DFT results

The (0 1 0) surface of Au2O3 in Fdd2, orthorhombic (6.5 Å slab) was studied in PET-OMAD-S (machine-learned potential), where its surface energy per unit area equals 1.37 J m⁻². MnP-type PdSi in Pnma, orthorhombic was studied in WC, where its DOS at EF equals 0.230 states/eV per atom. Experimentally, the (111) surface of Cu (Fm-3m) has a work function of 4.94 eV (fcc, (111) face, photoemission spectral width with He I). The (1 1 1) surface of Cu (4.2 Å slab) was studied in DFT (r2SCAN), where its workfunction equals 4.73 eV. In5GaAs2P4 in P1, triclinic was studied in DFT (r2SCAN) (remark: doubtful: it includes the strain energy of another functional's geometry), where its formation energy from the elements equals -0.39 eV atom⁻¹. The Ni_{Sn} (q = 0) defect (10-fold site) in Zr2PtNiSn2 in R3m, rhombohedral (24-site supercell, all Δμ = 0 relative to the elemental phases) was studied in PET-OMat-S (machine-learned potential), where its formation enthalpy equals 2.80 eV. Nb3As in Pm-3n, cubic was studied in DFT-PBE, where its mean density of states in a window of roughly ±0.4 eV centred on EF equals 0.557 states/eV per atom. The Bi_{Ge} defect (next to 1 Ge and 3 Sn) in ordered Sn0.25Ge0.75 in P3m1, trigonal (1 out of 27) was studied in DFT-PBEsol, where its mean density of states in a window of roughly ±0.4 eV centred on EF equals 0.171 states/eV per atom. HfC in P63/mmc, hexagonal was studied in DFT (r2SCAN), where its mean density of states in a window of roughly ±0.2 eV centred on EF equals 0.074 states/eV per atom. In5B2AlP8 in Pm, monoclinic was studied in DFT-PBEsol, where its mass per unit volume equals 4.343 g cm⁻³, its ⟨dNN⟩ equals 2.251 Å, its unit-cell edge length a equals 7.786 Å, its unit-cell parameter b equals 3.857 Å, its cell length c equals 11.08 Å and its interaxial angle β in the conventional cell equals 90.84 deg. The S_{Sb} (q = 0) defect in CoSbS in P213, cubic (24-site supercell, all Δμ = 0 relative to the elemental phases) was studied in MACE-MPA-0 (machine-learned potential), where its formation enthalpy equals 0.85 eV. Within vdW-DF-C09, InGa2P2Sb in P3m1 is found to have a mean density of states in a window of roughly ±0.4 eV centred on EF of 0.152 states/eV per atom. Within DFT-PBEsol, the Cd_{Au} defect in AuAg in R-3m, rhombohedral (25% Cd-doped) is found to have a mean density of states in a window of roughly ±0.4 eV centred on EF of 0.296 states/eV per atom. ordered Hg0.4Zn0.6S in R3m, rhombohedral was studied in PET-OMat-S (machine-learned potential), where its shear modulus (VRH average) equals 23.57 GPa, its E_Hill equals 62.36 GPa, its Poisson's ratio (Hill) equals 0.323, its polycrystalline longitudinal sound velocity equals 4.036 km/s, its polycrystalline shear wave velocity equals 2.065 km/s and its ΘD (elastic) equals 243.0 K. Within PBE+D4, the Ga_{Se} (q = 0) defect in ordered GaSe0.5S0.5 in P-3m1, trigonal (supercell size: 32 atoms) (remark: doubtful: the moment doesn't fit the electron count, so bands are partly filled on this k-mesh) is found to have a calculated HOMO-LUMO energy gap ΔEHL of 0.000 eV. The (1 0 0) surface of β-NaFeO2-type MgSiN2 (7.9 Å slab) was studied in PBE+D3 (remark: doubtful: it includes the strain energy of another functional's geometry), where its surface energy per unit area equals 2.35 J m⁻². Ni3GeSi2 in Pmmn, orthorhombic was studied in DFT-PBE, where its compression modulus equals 158 GPa. Experimentally, ZnTe (P63mc) has an optical gap of 3.13 eV (nanostructure, 1.5 nm, (11-20) face, UV-Vis absorption). The (11-20) surface of wurtzite ZnTe (4.4 Å slab) was studied in DFT-PBE, where its calculated direct band gap equals 2.673 eV. Within DFT (LDA), Sb substituting for Si in LuScSi2O7 in C2 (1 in 8) is found to have a total magnetization of the cell of 1 μB and a largest single-site spin moment (m_max) of 0.214 μB. Within DFT-PBEsol, the (100) surface of Sr2TiSnO6 in I4/m (5.6 Å film) is found to have a calculated Eg of 3.10 eV. Within DFT-PBEsol, the (11-20) surface of α-MoB2 in P6/mmm, hexagonal (13.6 Å slab) is found to have a surface energy per unit area of 2.55 J m⁻². Within PBE+D3(BJ), the (100) surface of rutile GeO2 in P42/mnm (6.7 Å film) is found to have a valence band maximum below the vacuum level of 8.21 eV. A freestanding sheet of GePtS2Se2 in P2/m, monoclinic (1 monolayer) was studied in rVV10, where its conduction band minimum below the vacuum level equals 4.95 eV. The (11-20) surface of NiAl3 in R-3m, rhombohedral (5.7 Å slab) was studied in DFT-PBE, where its workfunction equals 4.28 eV. Experimentally, PdSe2 (puckered pentagonal layered, Pbca) has a work function of 4.88 eV (film, 20 layers, Kelvin probe force microscopy). The (010) surface of PdSe2 in Pa-3 (12.5 Å film) was studied in DFT-PBE, where its workfunction equals 4.93 eV.